BaAg2As2 (P4/mmm) by r²SCAN => density 6.995 g/cm³, ⟨d_NN⟩ 2.876 Å, a 4.372 Å, c-axis lattice parameter 6.246 Å, avg. NN distance at the Ag site (4 neighbors) 2.739 Å
BaPdPt2O6 (Cmmm) by MACE-MPA-0 (machine-learned potential) => E_form -1.1 eV/atom
ZrRuIrAl (F-43m) by RPA@r²SCAN => E_form -0.9 eV/atom
KBr (P4_2/mnm) by PBEsol => density 1.954 g/cm³, ⟨d_NN⟩ 3.155 Å, a 8.641 Å, c-axis lattice parameter 5.417 Å, avg. NN distance at the K site (4 neighbors) 3.166 Å; vs experimental value: KBr (cubic, Fm-3m): density 2.74 g/cm³ (single crystal, 298 K)
BaMn2Bi2 (I4/mmm), 2 GPa by HISS => theoretical minimum vertical band gap 0.911 eV, highest spin moment of any atom 4.658 μ_B; vs experimental value: BaMn2Bi2 (ThCr2Si2-type, I4/mmm) at ambient pressure: ordered moment 3.83 μB (single crystal, for Mn, 4 K, single-crystal neutron diffraction)
In4AlP4As (Imm2) by HSE06 => atomic volume 25 Å3/atom
Cd2Be2SSe3 (P3m1) by r²SCAN => atomic volume 22 Å3/atom
Cs2AlCl5 (I4mm) by PBEsol => low-frequency dielectric constant 6
BeAg2PbSe4 (I-4) by HISS+SOC => atomic volume 25 Å3/atom
BeHg3S2Se2 (Fmm2), (001) plane strained biaxially by +2%, remaining dimensions unchanged by TM => E(ε) − E(0) 7.144 meV atom⁻¹, mean biaxial stress (tension positive) 2.333 GPa
Zr3Ti6CN2 (C2/m), (001) plane strained biaxially by +2.4%, remaining dimensions unchanged by PBEsol => density of states within about 0.4 eV of the Fermi energy 0.745 states/eV per atom, E(ε) − E(0) 17.11 meV atom⁻¹, mean biaxial stress (tension positive) 7.232 GPa
ScPt5Al2 (I4/mmm) by PBEsol => atomic volume 15 Å3/atom
HfTaS3Se (P3m1) by r²SCAN+rVV10 => a 3.533 Å, c-axis lattice parameter 11.96 Å, density 6.869 g/cm³, ⟨d_NN⟩ 2.525 Å
CaMgAu2 (P4/mmm) by HSE06 => theoretical electronic band gap 0.0 eV
ZnGa2Te4 (P-42m) by MACE-MPA-0 (machine-learned potential) => wavenumber of the lowest-lying optical phonon at the Brillouin zone centre (negative if imaginary) 51.90 cm^-1
Cu2CaSnSSe3 (Cm) by r²SCAN+rVV10 => conduction-band effective mass 0.17 m_e
Mg2Ga2Se3Te2 (P-3m1) by PBEsol+D3 => conduction-band effective mass 0.26 m_e
LiFeF4 (Cmmm) by MS1 (remark: doubtful: it includes the strain energy of another functional's geometry) => E_form -2.5 eV/atom
Ti2PdAu3 (P4mm), on the lattice of Zr2PdAu3 by r²SCAN+SOC => density of states within about 0.2 eV of the Fermi energy 0.578 states/eV per atom
Ta2V3Ni (R-3m) by WC => density of states within about 0.2 eV of the Fermi energy 1.153 states/eV per atom
CrIr3 (Pm-3m) by PBEsol => density of states within about 0.4 eV of the Fermi energy 0.751 states/eV per atom, spin polarization around the Fermi energy 36.23 %, highest spin moment of any atom 1.575 μ_B
L12 Ni3Sn (Pm-3m) by r²SCAN => a 3.692 Å, density 9.730 g/cm³, ⟨d_NN⟩ 2.610 Å, average distance d_avg from Ni to the 12 nearest atoms 2.610 Å; vs experimental value: a = 3.735 Å (diffraction)
Mg2SiGeO6 (C2/m) by SevenNet-l3i5 (machine-learned potential) => E_form -2.3 eV/atom
MgCd3SeTe3 (Pmm2), [010] axis strained uniaxially by -1% by PBEsol => wavenumber of the lowest-lying optical phonon at the Brillouin zone centre (negative if imaginary) 31.15 cm^-1
Ga3Al2N2P3 (R3m) by HSE06 => theoretical electronic band gap 0.0 eV
SnPb5Te6 (P-31m) by r²SCAN => density 7.583 g/cm³, ⟨d_NN⟩ 3.258 Å, a 7.832 Å, c-axis lattice parameter 7.916 Å, average distance d_avg from Pb to the 6 nearest atoms 3.283 Å, average distance d_avg from Sn to the 6 nearest atoms 3.239 Å
NbV3CN3 (P3m1) by PET-OMat-S (machine-learned potential) (remark: without LO-TO splitting) => highest Γ-point phonon frequency 727 cm^-1
RbLi2VO4 (I-42m), lattice fixed to that of KLi2VO4 by PBEsol => low-frequency dielectric constant 8
LaTa2Ru3 (P4/mmm) by PBEsol => density of states within about 0.4 eV of the Fermi energy 0.612 states/eV per atom, Γ-point frequency of the computational cell's topmost phonon branch 219.3 cm^-1
Be2RuH6 (Fm-3m) by PBEsol => C44 39.71 GPa, ν_H 0.362, longitudinal sound velocity v_l (polycrystalline) 6.458 km s⁻¹, aggregate shear-wave velocity V_S 3.004 km s⁻¹, Θ_D (elastic) 556.1 K
A15 Ti3Ir, (001) plane strained biaxially by +3.6% by r²SCAN => density of states within about 0.2 eV of the Fermi energy 1.037 states/eV per atom, E(ε) − E(0) 7.434 meV atom⁻¹, mean biaxial stress (tension positive) 3.280 GPa
TaWNb8 (P-1) by PBEsol => incompressibility 195 GPa